Computed values

According to HSE06+D3(BJ), tetragonal Ta3ZrGe4Te4 (I4mm) has a calculated band gap Eg of 0.0 eV.
At the DD-RSH-CAM level, hexagonal NaRb2P (P63/mmc) (-0.75% biaxial strain in the (0001) plane) shows a calculated band gap Eg of 1.2 eV.
At the DFT-PBEsol level, rhombohedral Ba4N2HBr (R-3m) (-0.75% biaxial strain in the (0001) plane) shows a calculated band gap Eg of 1.0 eV.
Experiment gives unstrained BeO (wurtzite, P63mc) a band gap of 10.6 eV. According to hybrid DFT (HSE06), wurtzite BeO (+2% uniaxial strain along [11-20], other dimensions held) has a calculated band gap Eg of 9.3 eV.
At the BEEF-vdW level, trigonal MoZrSe3Te (P3m1) (at 2 GPa) shows a calculated band gap Eg of 0.0 eV.
At the hybrid DFT (HSE06) level, triclinic MgLiBO3 (P-1) (on the lattice of LiCdBO3) shows a calculated band gap Eg of 5.9 eV.
At the hybrid DFT (HSE06) level, monoclinic BiAgO2 (C2/m) shows a calculated band gap Eg of 2.7 eV.
According to hybrid DFT (HSE06), CdZn2O3 (P31m) has a calculated band gap Eg of 1.8 eV.
At the hybrid DFT (HSE06) level, rhombohedral In3Ga2AsBi4 (R3m) shows a calculated band gap Eg of 0.0 eV.
According to DD-PBE0, orthorhombic AlGaB2N4 (Amm2) (-0.8% biaxial strain in the (001) plane) has a calculated band gap Eg of 4.6 eV.
According to rev-vdW-DF2, trigonal SnTiScN (P-3m1) has a calculated band gap Eg of 0.0 eV.
According to hybrid DFT (HSE06), Al2MgO4 spinel (Fd-3m) has a calculated band gap Eg of 7.2 eV.